Calculated properties

MS-B86bl gives fluorite-type CoSi2 in Fm-3m an average volume per atom of 12.6 Å^3/atom. In the lab, it shows a volume of 12.87 Å³/atom (diffraction).